Q: What does mBJ give for SnTiNi4O8 (F-43m) (remark: not the ground state)?
A: The largest spin moment on one atom is 1.760 μB.

Task: estimate the r2SCAN result for Sn8PtPd (C222) (under uniaxial strain of +3% in the [100] direction).
Answer: volume 24.4 Å³ per atom

Q: What does PBEsol give for rhombohedral Ni3Se2 (R32) (under biaxial strain of -1% in the (0001) plane) (remark: without LO-TO splitting)?
A: The highest zone-center phonon frequency is 296 cm⁻¹.

Q: What does PW91 give for SnGeSiSe6 (P2) (+1.6% biaxial strain in the (100) plane)?
A: The calculated smallest direct gap is 0.271 eV.

Task: estimate the GW (G₀W₀@PBEsol) result for ordered CuCl0.5I0.5 (P4mm).
Answer: calculated smallest direct gap 1.819 eV

Task: estimate the PBEsol result for CuInSSe (Pmm2) (-2.25% uniaxial strain along [100]).
Answer: volume 22.2 Å³ per atom

Task: estimate the PET-MAD-S 1.6 (machine-learned potential) result for In2PAs (P-4m2).
Answer: volume 27.0 Å³ per atom

Q: What does PBE give for Ni9PtFe2 (P4/mmm)?
A: The formation energy is -0.08 eV per atom.

Q: What does r2SCAN give for AlOs2W (Fm-3m)?
A: The density of states within about 0.2 eV of the Fermi level is 0.653 states/eV per atom and the mean Fermi velocity is 3.588 10⁵ m/s.

Task: estimate the PBE result for GaScO3 (P6_3/mmc).
Answer: calculated smallest direct gap 2.662 eV

Task: estimate the PBEsol result for ZnCaSSe (P3m1).
Answer: volume 26.0 Å³ per atom

Task: estimate the PBE result for GeSe2 (I-42d).
Answer: bulk modulus 15 GPa

Task: estimate the revPBE result for NbCu (R-3m).
Answer: density of states within about 0.2 eV of the Fermi level 0.858 states/eV per atom and mean Fermi velocity 5.360 10⁵ m/s

Task: estimate the HSEsol result for ordered BaZr0.5Ti0.5O3 (Fm-3m).
Answer: calculated band gap 3.66 eV
Measurements on BaZr0.5Ti0.5O3 (alloy, Pm-3m) find a band gap of 3.3 eV (diffuse reflectance).

Task: estimate the PBE result for Hf2ZrBa3O9 (P4/mmm) (biaxially strained by +1% in the (001) plane, cell otherwise fixed) (remark: doubtful).
Answer: hole mass (harmonic mean over directions) 1.206 m_e

Q: What does PBE give for WCS (C2/m) (at 7.5 GPa)?
A: The volume is 11.6 Å³ per atom.